Within PBEsol, Reuss's bound at 300 K, calcium ferrite-type MgAl2O4 (Pnma) is found to have a Reuss lower bound on the bulk modulus at room temperature from GGA-PBEsol of 193.1 GPa. In experiments on MgAl2O4 (Pnma), the bulk modulus is 213 GPa (calcium ferrite type, pressure derivative fixed to 4).
face-centered cubic cobalt was studied in PBEsol, Reuss's bound at 300 K, where its Reuss lower bound on the bulk modulus at room temperature from GGA-PBEsol equals 230.9 GPa. When it is measured, the bulk modulus is 182 GPa (300 K).
NaGaTe2 (I4/mcm) was studied in PBEsol, Reuss's bound at 300 K, where its Reuss lower bound on the bulk modulus at room temperature from GGA-PBEsol equals 21.9 GPa.
Within PBEsol, Reuss's bound at 300 K, fergusonite LaNbO4 (C2/c) is found to have a Reuss lower bound on the bulk modulus at room temperature from GGA-PBEsol of 109.0 GPa. Measurements on it find a bulk modulus of 111 GPa.